DFT results

With PET-MAD-S 1.6 (machine-learned potential), we obtain for hexagonal sodium phosphide (space group P6<sub>3</sub>/mmc) (+1% biaxial strain in the (0001) plane) a volume of 23.5 Å³/atom. Experimentally, unstrained Na3P (P63/mmc) has a volume of 23.32 Å³/atom (165 K, diffraction). With GGA-PBEsol, we obtain for HfTi2C3 (space group P-3m1) an elastic constant C33 of 481.5 GPa, an elastic constant C44 of 194.3 GPa, a Drude plasma energy (mean over directions) of 3.595 eV, a Drude plasma energy (in the basal plane) of 3.517 eV, a Drude plasma energy (along c) of 3.746 eV and a resistivity times mean free path, ρλ (mean over directions) of 24.14 10⁻¹⁶ Ω m². Calculations on AlB2-type scandium diboride (space group P6/mmm) with PET-OMAD-S (machine-learned potential) yield a bulk modulus of 178 GPa. As measured, it has a bulk modulus of 196 GPa (powder, high-pressure X-ray diffraction). Calculations on AlBAs2 (space group R3m) with GGA-PBE yield a volume of 18.7 Å³/atom. Calculations on Mg<sub>3</sub>NF<sub>3</sub> (space group Pm-3m) (-1.2% biaxial strain in the (111) plane) with PET-OMAD-S (machine-learned potential) yield a lowest optical phonon at the zone centre (negative if imaginary) of 185.9 cm⁻¹, a mean lattice thermal conductivity at 300 K of 18.89 W/(m K), a lattice thermal conductivity across the c axis at 300 K of 18.53 W/(m K), a lattice thermal conductivity along the c axis at 300 K of 19.60 W/(m K) and a mean lattice thermal conductivity at 300 K with a single isotope of each element of 19.46 W/(m K). Calculations on Sb<sub>2</sub>AlNAs<sub>2</sub> (space group I-4m2) with r²SCAN yield a volume of 23.7 Å³/atom. Calculations on ZrPtGe (space group F-43m) (at 3 GPa) with GW (G0W0 from PBEsol) yield a calculated band gap of 1.55 eV. Calculations on AuGa2 (space group Fm-3m) (-1.5% biaxial strain in the (001) plane) with vdW-DF-C09 yield a density of states within about 0.2 eV of the Fermi level of 0.317 states/eV per atom, a mean Fermi velocity of 11.39 10⁵ m/s and a mean in-plane stress, positive in tension of -0.798 GPa. Calculations on TiMo<sub>2</sub>B<sub>6</sub> (space group R-3m) with GGA-PBEsol yield a bulk modulus of 296 GPa. With r²SCAN, we obtain for CoCuAl<sub>3</sub> (space group P3m1) a resistivity times mean free path, ρλ (in the basal plane) of 13.08 10⁻¹⁶ Ω m², a resistivity times mean free path, ρλ (along c) of 24.65 10⁻¹⁶ Ω m², a Poisson's ratio (Hill average) of 0.220, a longitudinal speed of sound in a polycrystal of 7.317 km/s, a transverse speed of sound in a polycrystal of 4.382 km/s and an elastic Debye temperature of 600.8 K. With MACE-MPA-0 (machine-learned potential), we obtain for MgCNi<sub>3</sub> (space group Pm-3m) a volume of 11.1 Å³/atom. With GGA-PBEsol, we obtain for ScGaAl<sub>2</sub>N<sub>4</sub> (space group P4mm) (+1% uniaxial strain along [001]) a shear modulus (Hill average) of 168.3 GPa, a Young's modulus (Hill average) of 404.1 GPa, an elastic constant C11 of 495.6 GPa, an elastic constant C12 of 46.00 GPa and an elastic constant C13 of 148.2 GPa.